First-principles data

Q: What does PET-MAD-S 1.6 (machine-learned potential) give for Mo5Ge3 [I4/mcm] (-0.8% biaxial strain parallel to (001))?
A: The volume per atom is 14.9 Å³ per atom.

Q: What does WC give for orthorhombic tridymite (SiO2) [C222_1] (uniaxial strain ε = +0.75% along [100])?
A: The volume per atom is 14.1 Å³ per atom.
As measured, unstrained SiO2 (C2221) has a volume of 15.08 Å³/atom (diffraction).

Q: What does r²SCAN give for BaTiO3 [Amm2]?
A: The volume per atom is 13.0 Å³ per atom.
Experiment gives it a volume of 12.87 Å³/atom (diffraction).

Q: What does PBE give for PtNi3Ge2Si2 [Pm] (uniaxial strain ε = -3% along [001])?
A: The electronic DOS in a window of about ±0.2 eV centered on the Fermi energy is 0.302 states/eV per atom, the strain-induced change in total energy is 5.259 meV atom⁻¹ and the longitudinal stress in uniaxial tension (+) or compression (−) is -3.978 GPa.

Task: estimate the Stillinger-Weber (force field) result for Cd4Zn3S7 [Imm2] (remark: without LO-TO splitting).
Answer: maximum zone-center phonon frequency (no LO-TO splitting) 456 1/cm

Q: What does PBEsol give for Ge2N2O [Cmc21]?
A: The volume per atom is 13.9 Å³ per atom.
In experiments on it, the volume is 13.68 Å³/atom (diffraction).

Task: estimate the PBEsol result for wurtzite ZnTe [P63mc].
Answer: single-crystal elastic constant C33 99.76 GPa, single-crystal elastic constant C44 19.50 GPa, Poisson's ratio (Hill) 0.297, longitudinal sound speed in the polycrystalline material 3.782 km/s, vt (polycrystal) 2.034 km/s and elastic Debye temperature θD 222.8 K
As measured, ZnTe (F-43m) has a Poisson's ratio of 0.3 (isotropic average of measured elastic constants) and a longitudinal speed of sound of 3.8 km/s (298 K). As measured, ZnTe (cubic, F-43m) has a Debye temperature of 225 K (single crystal).

Task: estimate the PBE result for Cd4Zn2Se3Te3 [Cm] (uniaxial strain ε = -1.2% along [010]).
Answer: length of lattice vector a 16.44 Å, unit cell dimension b 4.361 Å, lattice constant c 10.63 Å, density 5.432 g cm⁻³, mean NN distance 2.627 Å and shortest Zn–neighbor distance in the first coordination shell 2.473 Å

Task: estimate the GW (G0W0@PBE) result for 3C-SiC [F-43m] (+3% biaxial strain in (110), no Poisson relaxation).
Answer: theoretical smallest direct gap 5.165 eV
When unstrained SiC (cubic, F-43m) is measured, the smallest direct gap is 6.0 eV (300 K).

Q: What does PBE give for LaPTe3 [P2_1/m] (fixed LaAsTe3 cell)?
A: The mean NN distance is 2.676 Å and the mean bond length between the P site and its 3 nearest neighbours is 2.541 Å.

Task: estimate the PBE result for Pb2ZrSnO6 [P4/mmm].
Answer: volume per atom 14.4 Å³ per atom

Task: estimate the rev-vdW-DF2 result for 2H-WTe2 [P6_3/mmc] (-3% biaxial strain parallel to (0001)).
Answer: strain along the (0001) plane normal 1.533 %

Q: What does PBE give for MnAl [Pm-3m] (remark: not the ground state; doubtful)?
A: The electronic DOS in a window of about ±0.4 eV centered on the Fermi energy is 1.728 states/eV per atom.

Q: What does PBE give for YNi2B2C [I4/mmm]?
A: The length of lattice vector a is 3.546 Å, the lattice constant c is 10.40 Å, the density is 6.093 g cm⁻³, the mean NN distance is 1.861 Å, the shortest Y–neighbor distance in the first coordination shell is 2.507 Å and the maximum first-shell Y–neighbour separation r_max is 2.507 Å.
In the lab, YNi2B2C (I4/mmm) shows a = 3.526 Å (298 K).

Task: estimate the RPBE result for ilmenite-type MgGeO3 [R-3] (remark: doubtful: it includes the strain energy of another functional's geometry).
Answer: total-energy difference E − E_C2/c 5.93 meV atom⁻¹

Q: What does PBE give for bcc Fe [Im-3m]?
A: The volume per atom is 11.3 Å³ per atom.
In experiments on Fe (Im-3m), the volume is 11.77 Å³/atom (300 K, diffraction).

Q: What does LDA give for GaSc2BN4 [Pm]?
A: The me* is 0.76 mₑ.

Q: What does LDA give for Ru2IrNi [P3m1] (remark: doubtful: it includes the strain energy of another functional's geometry)?
A: The formation enthalpy is 0.06 eV per atom.

Q: What does PBEsol give for Co3Cu4Pt [P3m1]?
A: The length of lattice vector a is 2.554 Å, the lattice constant c is 16.55 Å, the density is 11.12 g cm⁻³, the mean NN distance is 2.482 Å, the shortest Co–neighbor distance in the first coordination shell is 2.378 Å and the maximum first-shell Co–neighbour separation r_max is 2.554 Å.

Task: estimate the PET-OMat-S (machine-learned potential) result for ordered Hf0.25Ti0.75O2 [C2/m] (uniaxial strain ε = +1.6% along [001]).
Answer: strain-induced change in total energy 1.353 meV atom⁻¹ and longitudinal stress in uniaxial tension (+) or compression (−) 2.538 GPa

Q: What does PBE give for ordered Hf0.25Ti0.5Zr0.25Si [Pmmm]?
A: The volume per atom is 16.3 Å³ per atom.

Task: estimate the PBE result for Ga2NAs [P3m1].
Answer: volume per atom 17.4 Å³ per atom

Task: estimate the LDA result for Al5GaAs4Sb2 [P1] (+1% biaxial strain parallel to (100)).
Answer: me* 0.07 mₑ

Task: estimate the PBE result for CuAu-ordered AlInAs2 [P-4m2] (+2.4% biaxial strain in the (001) plane).
Answer: me* 0.05 mₑ

Q: What does GW (G0W0@PBEsol) give for Ga3PAs2 [I-4m2]?
A: The theoretical smallest direct gap is 1.334 eV.

Q: What does PET-MAD-S 1.6+D3(BJ) (machine-learned potential) give for 3R-MoSe2 (-3% biaxial strain parallel to (0001))?
A: The softest optical mode frequency at q = 0 (negative if unstable) is 165.4 1/cm.

Q: What does PBEsol give for Ti3Al5 [Pmmm] (+3% biaxial strain parallel to (010))?
A: The electronic DOS in a window of about ±0.2 eV centered on the Fermi energy is 0.656 states/eV per atom, the strain-induced change in total energy is 18.38 meV atom⁻¹ and the mean biaxial stress (tension positive) is 5.879 GPa.

Task: estimate the HSE06@PBE result for MgZnO2 [P3m1] (-2.25% biaxial strain in the (0001) plane).
Answer: theoretical smallest direct gap 3.601 eV
In experiments on MgZnO2 (alloy, P63mc), the band gap is 4.5 eV (film).

Q: What does PBE give for hausmannite (Mn3O4) (uniaxial strain ε = -0.75% along [001]) (remark: not the ground state)?
A: The maximum site-projected spin moment is 4.341 μ_B, the strain-induced change in total energy is 0.229 meV atom⁻¹ and the longitudinal stress in uniaxial tension (+) or compression (−) is -0.651 GPa.
Experiment gives unstrained Mn3O4 (hausmannite, I41/amd) an ordered moment of 4.34 μB (for Mn, 4.7 K, tetrahedral A site).

Task: estimate the PET-OMat-S (machine-learned potential) result for Fe5Co3Pd2 [P4/mmm].
Answer: single-crystal elastic constant C44 103.3 GPa, Poisson's ratio (Hill) 0.316, longitudinal sound speed in the polycrystalline material 5.418 km/s, vt (polycrystal) 2.812 km/s and elastic Debye temperature θD 404.3 K

Q: What does rev-vdW-DF2 give for AlB2N3 [P-6m2]?
A: The volume per atom is 10.7 Å³ per atom.

Task: estimate the SevenNet-0 (machine-learned potential) result for Pt6Ge2Si [P-62m].
Answer: formation enthalpy -0.46 eV per atom